Simulation summary

Crystal & Space group & Case & Functional & Remark & Volume [Å³/atom] & experiment \\
\hline
In2GaAlAs4 & Cm & - & PET-OMat-S (machine-learned potential) & - & 26.5 & - \\
C40 TaSi$_2$ & - & - & r2SCAN meta-GGA & - & 14.4 & volume 14.47 Å³/atom (diffraction) \\
orthorhombic Mn$_2$PtPd$_3$Ni$_6$ & Pmm2 & - & MACE-MPA-0 (machine-learned potential) & - & 13.0 & - \\
orthorhombic Si$_2$GeO$_6$ & C222 & biaxial ε$_∥$ = +2%, (001) plane & r2SCAN meta-GGA & - & 14.7 & - \\
Cs2CuCr3F12 & R-3m & - & PBE+U & - & 16.6 & - \\
tetragonal ScAlN$_2$ & P4/mmm & - & DFT-LDA & - & 9.7 & - \\
Li2ZnCdP2 & P-4m2 & - & DFT (PBE) & - & 17.5 & - \\
zinc-blende AlP & F-43m & - & PET-OMAD-S+D3(BJ) (machine-learned potential) & - & 20.0 & - \\
CuCoPtNi & Pmmm & +1.5% biaxial strain in the (100) plane & PET-OMat-S (machine-learned potential) & - & 12.6 & - \\
tetragonal InTe & - & -0.75% [110] uniaxial strain & PET-OMAD-S (machine-learned potential) & - & 30.4 & unstrained InTe (Fm-3m): volume 29.22 Å³/atom (diffraction) \\
4H-SiC & - & biaxial ε$_∥$ = +0.5%, (0001) plane & GFN1-xTB (tight binding) & - & 11.4 & unstrained SiC (24-layer polytype, R3m): volume 10.37 Å³/atom (diffraction) \\
orthorhombic Ti$_3$W$_3$Ir$_2$ & Pmm2 & biaxial ε$_∥$ = -1.2%, (001) plane & DFT (PBEsol) & - & 14.9 & - \\
Nb2AlC MAX phase & P63/mmc & +2% biaxial strain in the (11-20) plane & DFT (PBEsol) & - & 14.7 & - \\
monoclinic CsLuC$_2$O$_6$ & C2/c & +2% [100] uniaxial strain & PET-OMat-S (machine-learned potential) & - & 15.9 & - \\
hexagonal Mg$_2$Ni & - & biaxial ε$_∥$ = +1%, (11$\bar{2}$0) plane & EAM (force field) & doubtful: it relaxed to a cell whose proportions differ from the given one's by over 8% & 19.4 & unstrained Mg2Ni (P6222): volume 17.17 Å³/atom (diffraction) \\
Ge2SeTe & Cm & - & DFT (PBEsol) & - & 24.0 & - \\
monoclinic ZnSnO$_3$ & P2/c & - & r2SCAN meta-GGA & - & 11.1 & - \\
rhombohedral HfSiO$_4$ & R$\bar{3}$m & under 8 GPa & DFT (PBE) & - & 21.0 & HfSiO4 (I41/amd) at ambient pressure: volume 10.73 Å³/atom (diffraction) \\
orthorhombic AuCuSn$_2$ & Imm2 & -1% [010] uniaxial strain & optB88-vdW & - & 22.0 & - \\
tetragonal K$_2$Zn$_6$O$_7$ & P4$_2$/mnm & biaxial ε$_∥$ = -1.5%, (100) plane & r2SCAN meta-GGA & - & 12.9 & unstrained K2Zn6O7 (P42nm): volume 13.20 Å³/atom (diffraction) \\
tetragonal Ga$_2$PSb & P$\bar{4}$m2 & - & r2SCAN+rVV10 & - & 24.1 & - \\
rhombohedral MoCoAl$_{10}$ & R$\bar{3}$ & -1.5% [1$\bar{1}$00] uniaxial strain & EAM (force field) & - & 16.3 & - \\
ZrHfCN & P4/mmm & - & DFT (PBEsol) & - & 12.0 & - \\
Ge3S2Te & P-3m1 & - & PET-MAD-S 1.6 (machine-learned potential) & - & 22.1 & - \\